crystal  symmetry  case  method  remark  result  experiment
MnH2O2  P-3m1  keeping the MgH2O2 lattice  r²SCAN+rVV10  -  avg. NN distance r_NN 1.201 angstrom; mean distance d_avg of the 6 nearest atoms from the Mn site 2.133 angstrom  -
bismuth antimonide (BiSb)  P2_1/m  -  PBE+D3  -  computed energy gap 0.00 eV  -
MgZn3B  P6/mmm  at a pressure of 6 GPa  PBE  -  atomic volume 13.7 Å³ per atom  -
Pt8GeSi7  Pm  -  MACE-MPA-0 (machine-learned potential)  -  bulk elastic modulus 187 GPa  -
CoVSe4  Cmmm  at 5 GPa  BLYP  -  atomic volume 20.2 Å³ per atom  -
GeSiO4  Cmmm  +3% uniaxial strain along [100], other dimensions held  PBE0  -  computed energy gap 5.37 eV  -
BeZnSeTe  P3m1  -0.75% (0001) biaxial strain  PBE0@PBE  -  computed minimum direct band gap 2.819 eV  -
In4SeS3  P3m1  -  PBE+D3(BJ)  -  formation enthalpy -0.55 eV/atom  -
MgZn3O4  I-42m  -  PBEsol  -  computed energy gap 1.29 eV  Mg0.25Zn0.75O (alloy, wurtzite, P63mc): band gap = 3.8 eV (film, 300 K, optical absorption)
In2Ga3As5  C2  -  SevenNet-l3i5 (machine-learned potential)  -  formation enthalpy -0.30 eV/atom  -
Ta5TiC6  Cmmm  -  PET-MAD-S 1.6 (machine-learned potential)  without LO-TO splitting  top zone-centre optical mode 630 cm^-1  -
ZrHf3Si4  Cmc2_1  Cmc21 chemical order, 50% hetero-pairs  MACE-MPA-0 (machine-learned potential)  -  formation enthalpy -0.86 eV/atom  -
KSb2NbO6  P4mm  -  SevenNet-0+D3(BJ) (machine-learned potential)  without LO-TO splitting  top zone-centre optical mode 836 cm^-1  -
Mg4ZrSnSi2N8  P1  -  PBE  -  D_calc 3.974 g cm⁻³; avg. NN distance r_NN 1.919 angstrom; lattice parameter along the a axis 5.100 angstrom; lattice parameter b 5.736 angstrom; unit-cell edge length c 6.792 angstrom; mean distance d_avg of the 4 nearest atoms from the Zr site 2.077 angstrom  -
GeBi2Te4  -  2D form  HSE06  -  conduction band minimum below the vacuum level 4.06 eV  -
AgCo  R-3m  -  PBE  doubtful  ⟨v_F⟩ 3.514 10⁵ m/s  -
CoNi2WO6  R3  at a pressure of 6 GPa  HSE03  -  largest single-site spin moment (m_max) 2.646 μB  -
Gd2Fe17B3  R-3m  -  PBE+U  -  lattice parameter along the a axis 8.744 angstrom; unit-cell edge length c 12.50 angstrom  -
Ni4Hg3Sn3  P2/m  -0.75% (001) biaxial strain  PET-OMat-S (machine-learned potential)  -  atomic volume 18.2 Å³ per atom  -
AuAlHf2O6  Pmm2  at a pressure of 5 GPa  PBE  -  computed energy gap 0.82 eV  -
Zr3SiGe2O12  P2  -  MACE-MPA-0 (machine-learned potential)  -  atomic volume 19.7 Å³ per atom  -
3C-carborundum  -  ε_biax = +2% in the (111) plane, all other strains zero  GW (G₀W₀@PBE)  -  computed energy gap 2.03 eV  unstrained SiC (3C, F-43m): band gap = 2.2 eV (298 K)
PdTa2S4Se2  -  sheet, +2% biaxial strain in its plane  PBE  -  density of states within about 0.2 eV of the Fermi energy 0.137 states/eV per atom; E_strain 8.795 meV per atom; mean in-plane 2D stress (positive = tensile) 2.140 N/m  -
Mg5ZnO6  Cmmm  +1% biaxial strain in the (001) plane, other dimensions held  rigid-ion Morse (force field)  -  E_strain 2.289 meV per atom; mean in-plane normal stress in the tension-positive convention 3.764 GPa  -
nickel (Ni)  -  ε_[110] = -0.75%, uniaxial  RPBE  -  density of states within about 0.2 eV of the Fermi energy 1.726 states/eV per atom; ⟨v_F⟩ 2.747 10⁵ m/s; degree of spin polarisation around E_F -80.02 %; largest single-site spin moment (m_max) 0.679 μB; E_strain 0.499 meV per atom; axial stress under uniaxial loading (tensile positive) -1.919 GPa  unstrained Ni (Fm-3m): ordered moment = 0.6 μB (for Ni, reduced to saturation at 0 K)
MgSn5O6  Cm  +2.4% uniaxial strain along [010]  PBE  doubtful  electron effective mass 0.46 m0  -
SnSi2O6  C2  -  HSE06  -  computed energy gap 5.24 eV  -
Pb2ScTaO6  P4/mmm  -  SevenNet-0 (machine-learned potential)  -  lowest zone-center optical phonon frequency (negative if imaginary) -154.4 cm^-1  -
Sn2GeSiO8  C2  -0.5% biaxial strain in the (001) plane  PBE  -  electron effective mass 0.48 m0  -
lanthanum orthotantalate (LaTaO4)  P-4m2  -  PBEsol  -  D_calc 8.637 g cm⁻³; avg. NN distance r_NN 2.158 angstrom; lattice parameter along the a axis 3.604 angstrom; unit-cell edge length c 5.680 angstrom; mean distance d_avg of the 4 nearest atoms from the La site 2.285 angstrom  -
Pb4SSeTe2  Pmm2  -  r2SCAN  -  atomic volume 31.5 Å³ per atom  -
GeSiAs2O  Cc  -1.2% (100) biaxial strain  PBEsol  -  lattice parameter along the a axis 10.57 angstrom; lattice parameter b 6.266 angstrom; unit-cell edge length c 6.023 angstrom; D_calc 4.439 g cm⁻³; avg. NN distance r_NN 1.988 angstrom; d_min(As–first shell) 2.373 angstrom  -